Calculated properties

crystal, symmetry, functional, remark, volume per atom [Å³ per atom], measured
As3SeS2Cl3, "R3, no. 146", rVV10, -, 23.6, -
Cd2ZnSSe2, Cmc21, r²SCAN+D4, -, 25.1, -
Ba4MgAgSn4, "Cm, no. 8", PET-OMat-S (machine-learned potential), -, 35.2, -
Mg3Si2, "P4/mbm, no. 127", TM, -, 18.5, -
IrPt2Al4, "C2/m, no. 12", PBEsol, -, 15.1, -
MgP4, "P2_1/c, no. 14", PBEsol, -, 19.3, volume = 19.46 Å³/atom (diffraction)
Mg8Pd2Sn3, Cmmm, PBEsol, -, 21.9, -
Ni3Cu, "P4/mmm, no. 123", r²SCAN+rVV10, -, 10.6, -
InAl4P4As, "Imm2, no. 44", HSE06, -, 21.9, -
Pd5Cu2Sb, "I4/mmm, no. 139", SevenNet-0 (machine-learned potential), doubtful: it relaxed to a cell whose proportions differ from the given one's by over 8%, 15.1, -
Au2Al, Pnma, PBEsol, -, 16.2, -
Nb4Pd3PtGe4, "Pm, no. 6", r2SCAN, -, 15.9, -
In2AlGa3P4As2, "C2, no. 5", r²SCAN+SOC, -, 22.8, -
EuHCl, "P4/nmm, no. 129", vdW-DF2, -, 19.9, -
ErCuPb, "P6_3mc, no. 186", SevenNet-0 (machine-learned potential), -, 22.4, -
Y4Pt6ZnPdCd4, "Cm, no. 8", PBEsol, -, 19.6, -